Q: What does GGA-PBE give for a Zn(Si) center (site 1 of 3) in ordered PtGe0.25Si0.75 in Pm (x_Zn = 16.7%)?
A: The electronic density of states near the Fermi level (within about 0.4 eV) is 0.243 states/eV per atom.

Q: What does r²SCAN give for the (010) surface of NiCuAl2 in Cm (slab thickness = 7.3 Å)?
A: The WF is 4.25 eV.

Task: estimate the PBE+D3(BJ) result for a Cd(Al) center (site 2 of 3) in ordered Ga0.625Al0.375Se in P3m1 (x_Cd = 8.33%).
Answer: a 3.775 Å, cell parameter along the c axis 31.76 Å, mean dopant–neighbour distance over the 4 closest atoms 2.606 Å and volume change per atom 0.086 %

Task: estimate the r²SCAN result for HfWO4 in Cmmm (remark: doubtful).
Answer: electronic density of states near the Fermi level (within about 0.4 eV) 0.587 states/eV per atom

Task: estimate the PET-OMAD-S (machine-learned potential) result for the (10-10) surface of NaHg2 in P6/mmm (slab thickness = 4.5 Å).
Answer: surface energy γ 0.52 J/m^2

Q: What does PET-OMAD-S (machine-learned potential) give for the (11-20) surface of α-Zr (slab thickness = 4.8 Å)?
A: The surface energy γ is 1.66 J/m^2.
In experiments on Zr (α (hcp), P63/mmc), the mean surface energy is 1.9 J/m².

Task: estimate the GGA-PBEsol result for Pb4SSe3 in C2/m (remark: doubtful: it relaxed to a cell whose proportions differ from the given one's by over 8%).
Answer: cell volume per atom 27.6 A^3/atom

Q: What does GGA-PBEsol give for Zn2SnSiN4 in Pc?
A: The directionally averaged hole effective mass (harmonic mean) is 0.527 mₑ.

Q: What does GGA-PBE give for Co2Ni2AsP3 in Pmm2?
A: The formation energy per atom is -0.40 eV atom⁻¹.

Q: What does GGA-PBE give for the (001) surface of rock-salt SrO in Fm-3m (slab thickness = 10.4 Å)?
A: The mean distance to the closest neighbouring atom is 2.518 Å, the extent of the slab's atomic coordinates along the surface normal is 7.741 Å and the separation of the closest pair of atoms is 2.505 Å.

Task: estimate the GGA-PBEsol result for the (010) surface of Ga3AlAs2P2 in Cm (slab thickness = 7.9 Å).
Answer: surface energy γ 0.80 J/m^2

Task: estimate the MACE-MPA-0+D3(BJ) (machine-learned potential) result for a V(Bi)^0 center in BiSbSeTe2 in R3m (+2.4% biaxial (0001) strain, 35-atom supercell, elemental reference states).
Answer: E_f 1.69 eV

Task: estimate the GGA-PBE result for the (101) surface of Cs2SnBr2I4 in I4/mmm (slab thickness = 13.6 Å).
Answer: calculated Eg (direct) 0.665 eV
Measurements on Cs2SnBr2I4 (alloy, Fm-3m) find a band gap of 1.4 eV (film, from diffuse reflectance spectra).

Task: estimate the GGA-PBE result for the (100) surface of Y2Si3N4O3 melilite (slab thickness = 11.5 Å).
Answer: E_vac − E_VBM 4.55 eV

Q: What does r2SCAN+rVV10 give for the (100) surface of RuAl2 in I4/mmm (slab thickness = 15.6 Å)?
A: The WF is 4.48 eV.

Q: What does GGA-PBEsol give for spinel MgAl2S4?
A: The cell volume per atom is 18.7 A^3/atom.
When MgAl2S4 (Pnma) is measured, the volume is 19.10 Å³/atom (diffraction).

Q: What does GGA-PBEsol give for a Si(Cr)^0 center in A15 Cr3Si (Si-rich limit, 32-atom supercell)?
A: The E_f is 0.30 eV.

Task: estimate the GGA-PBE result for the (001) surface of SrI2 in Pnma (slab thickness = 4.3 Å).
Answer: surface energy γ 0.19 J/m^2

Task: estimate the PBE+D3(BJ) result for the (11-20) surface of InGaSbAs in R3m (6.5 Å film).
Answer: E_vac − E_VBM 4.72 eV

Q: What does r²SCAN give for the (100) surface of Co2NiSi6 in I4/mmm (slab thickness = 3.8 Å)?
A: The electronic density of states near the Fermi level (within about 0.2 eV) is 0.443 states/eV per atom.

Task: estimate the LDA result for the (101) surface of TiSb2 in I4/mcm (slab thickness = 8.7 Å).
Answer: WF 4.45 eV

Q: What does LDA give for Sr2ZnWO6 in P21/c?
A: The a is 5.561 Å, the b lattice parameter is 5.548 Å, the cell parameter along the c axis is 9.599 Å, the density ρ is 7.156 g/cc, the mean distance to the closest neighbouring atom is 2.043 Å and the interaxial angle β in the conventional cell is 125.4 degrees.
As measured, it has a = 5.632 Å (powder XRD, on the paper's own axes).

Task: estimate the LDA result for Mg2TiSnO6 in R3 (remark: doubtful).
Answer: electron effective mass m* 0.85 mₑ

Q: What does LDA give for a sheet of PbSnS2 in Amm2 (2 layers)?
A: The cleavage energy Ecl is 0.47 J/m^2.